{"compound": "211 MAX phase chromium aluminium carbide", "method": "BLYP", "longitudinal speed of sound [km/s]": 7.71, "transverse speed of sound [km/s]": 4.71, "Debye temperature [K]": 684, "lab value": "longitudinal speed of sound 7.215 km/s (polycrystal, ultrasonic speeds of sound), transverse speed of sound 4770 m/s, or 4.77 km/s (211 MAX phase), Debye temperature 673 K (211 MAX phase, calorimetric)"}
{"compound": "In2BP3O12", "space_group": "P63/m, hexagonal", "method": "DFT-HSE06", "volume [Å³/atom]": 12.8, "lab value": "volume 12.42 Å³/atom (293 K, diffraction)"}
{"compound": "zincite (zinc(II) oxide)", "method": "DFT-PBE", "static dielectric constant": 10.8, "lab value": "static permittivity 8.5 (300 K)"}
{"compound": "lawrencite (iron(II) chloride)", "system": "on the r2SCAN+D4 structure", "method": "DFT-HSE06", "remark": "on the structure from r²SCAN+D4, of the electrons alone, at long wavelengths", "refractive index": 1.83, "birefringence": 0.197, "lab value": "refractive index 1.567 (lawrencite, at 589 nm, hexagonal crystal)"}
{"compound": "weissbergite (thallium antimony disulfide)", "space_group": "P-1, triclinic", "method": "r2SCAN+rVV10, corrected for spin-orbit coupling", "formation energy [eV/atom]": -0.38}
{"compound": "gamma′-trinickel aluminide", "method": "HSE06+D3", "isotropic shear modulus [GPa]": 104, "isotropic Young's modulus [GPa]": 266, "isotropic Poisson's ratio": 0.283, "elastic constant C11 [GPa]": 274, "elastic constant C12 [GPa]": 170, "elastic constant C13 [GPa]": 170, "lab value": "shear modulus 77 GPa (γ', polycrystalline average), Young's modulus 200 GPa, Poisson's ratio 0.305 (cubic L12, ceramic, 300 K), C11 227 GPa (γ'), C12 149 GPa (L1_2, extrapolated to 0 K)"}
{"compound": "orthoferrite YFO", "method": "r2SCAN+U", "remark": "with HSE06's ε∞", "highest phonon at Γ with LO-TO splitting [cm⁻¹]": 673}
{"compound": "barium chromate(V)", "space_group": "R-3m, rhombohedral", "method": "PBE+D3", "lattice constant a [Å]": 5.746, "lattice constant c [Å]": 21.359, "lab value": "a = 5.742, c = 21.387 Å (rhombohedral R-3m, hexagonal axes, 300 K, hexagonal setting, powder neutron diffraction)"}
{"compound": "Bi3O4Cl", "space_group": "C2/c", "method": "MS2", "lattice constant a [Å]": 19.211, "lattice constant b [Å]": 5.684, "lattice constant c [Å]": 5.701, "cell angle β [degrees]": 106.29}
{"compound": "Ce3Ga3Ge2O10S3", "space_group": "P-62c, hexagonal", "method": "HSEsol", "calculated band gap [eV]": 2.87}
{"compound": "delafossite copper(I) chromite", "method": "B3LYP", "calculated band gap [eV]": 3.62, "lab value": "band gap 3.2 eV"}
{"compound": "half-Heusler MnIrSn", "method": "vdW-DF2", "remark": "in its own antiferromagnetic order", "magnetic moment [μB/atom]": 0.00}
{"compound": "rock-salt LaSb", "space_group": "Fm-3m", "method": "SCAN", "formation energy [eV/atom]": -1.42, "lab value": "formation enthalpy -261.1 kJ/mol (300 K, direct-reaction isoperibol calorimetry)"}
{"compound": "perovskite KNiF3", "space_group": "Pm-3m", "method": "DFT-PBEsol", "volume [Å³/atom]": 12.6}
{"compound": "alpha-germanium(II) sulfide", "method": "PBE0", "formation energy [eV/atom]": -0.24, "lab value": "formation enthalpy -69 kJ/mol (orthorhombic)"}
{"compound": "rock-salt barium monoselenide", "method": "DFT-r2SCAN", "elastic constant C33 [GPa]": 88.2, "elastic constant C44 [GPa]": 16.4, "elastic constant C66 [GPa]": 16.4}
{"compound": "monoclinic molybdenum(IV) oxide", "space_group": "P21/c, monoclinic", "method": "PET-OMATPES (a learned potential that was trained on r2SCAN), at its own relaxed structure and not DFT's", "remark": "in space group P4_2/mnm", "formation energy [eV/atom]": -2.00, "lab value": "formation enthalpy -588.9 kJ/mol (298 K)"}
{"compound": "YCd4O(BO3)3", "space_group": "Cm, monoclinic", "system": "on the r2SCAN structure", "method": "HISS", "calculated least direct gap [eV]": 4.87}
{"compound": "C15 TaV2", "space_group": "Fd-3m, cubic", "method": "revPBE+D3", "isotropic shear modulus [GPa]": 44.2, "isotropic Young's modulus [GPa]": 124, "isotropic Poisson's ratio": 0.405, "elastic constant C11 [GPa]": 289, "elastic constant C12 [GPa]": 182, "elastic constant C13 [GPa]": 182, "lab value": "shear modulus 47.8 GPa (10 K, resonant ultrasound spectroscopy), Poisson's ratio 0.375 (300 K, resonant ultrasound spectroscopy); TaV2 (alloy, Im-3m): Young's modulus 143.8 GPa (295 K, resonant ultrasound spectroscopy)"}
{"compound": "B2 HfRu", "space_group": "Pm-3m, cubic", "method": "DFT-PBEsol", "lattice constant a [Å]": 3.206, "lab value": "a = 3.225 Å (diffraction)"}
{"compound": "bismuth oxyselenide", "space_group": "I4/mmm, tetragonal", "system": "on the r2SCAN structure", "method": "r2SCAN0", "calculated band gap [eV]": 1.99}
{"compound": "wolframite indium orthotantalate", "space_group": "P2/c, monoclinic", "system": "on the r2SCAN structure", "method": "HSE06 with spin-orbit coupling", "calculated band gap [eV]": 5.32}
{"compound": "CeRu4P12", "space_group": "Im-3, cubic", "method": "vdW-DF3-opt2", "volume [Å³/atom]": 15.4}
{"compound": "rutile zinc difluoride", "method": "optB86b-vdW", "formation energy [eV/atom]": -2.41, "lab value": "formation enthalpy -764.4 kJ/mol (298 K, fluorine bomb calorimetry)"}
{"compound": "trigonal elemental selenium", "space_group": "P3221, trigonal", "method": "PBE0", "static dielectric constant": 5.4, "lab value": "static permittivity 8.5 (hexagonal, 300 K)"}
{"compound": "skutterudite rhodium triarsenide", "method": "MS2", "bulk modulus [GPa]": 131, "lab value": "bulk modulus 130 GPa (skutterudite)"}
{"compound": "SrHI3O9", "space_group": "P21/c, monoclinic", "system": "on the r2SCAN structure", "method": "CAM-B3LYP", "calculated band gap [eV]": 7.59}
{"compound": "thortveitite-type Mn2P2O7", "space_group": "C2/m", "method": "HSEsol", "electronic permittivity": 2.94}
{"compound": "SmBiW2O9", "space_group": "Pnma", "system": "on the r2SCAN structure", "method": "G₀W₀@PBE", "remark": "4f levels left out", "calculated least direct gap [eV]": 4.67}
{"compound": "rock-salt tantalum monocarbide", "method": "AM05", "elastic constant C33 [GPa]": 793, "elastic constant C44 [GPa]": 184, "elastic constant C66 [GPa]": 184, "lab value": "C44 190 GPa (B1, single crystal, neutron data)"}
{"compound": "Ti2GaN MAX phase", "method": "vdW-DF-cx", "isotropic shear modulus [GPa]": 116, "isotropic Young's modulus [GPa]": 284, "isotropic Poisson's ratio": 0.221, "elastic constant C11 [GPa]": 318, "elastic constant C12 [GPa]": 85.6, "elastic constant C13 [GPa]": 107}
{"compound": "Cr5B3", "space_group": "I4/mcm", "method": "HSEsol", "volume [Å³/atom]": 9.1, "lab value": "volume 9.18 Å³/atom (diffraction)"}